First-principles data

1. RuV₃ in Cmcm, no. 63, using the Ti₃Ru cell parameters: r2SCAN+rVV10 computed VBM–CBM gap 0.00 eV
2. Nb₄Zr in C2/m, no. 12: PET-OMat-S (machine-learned potential) B_0 139 GPa
3. Na₂KAs in Immm, no. 71: r2SCAN meta-GGA (remark: doubtful) average high-frequency dielectric constant 6.464, long-wavelength index of refraction (isotropic average) 2.542
4. gamma-H₂CdO₂, biaxially strained by +1% in the (001) plane: r2SCAN meta-GGA volume per atom 10.1 Å³ per atom; vs observed: unstrained H2CdO2 (Cm): volume 9.85 Å³/atom (diffraction)